Benchmark for C6H5BF2O2 (P21/c)

Volume. Calculations give 9.55 Å³/atom with r2SCAN+rVV10. In the lab it is 9.84 Å³/atom (100 K, diffraction).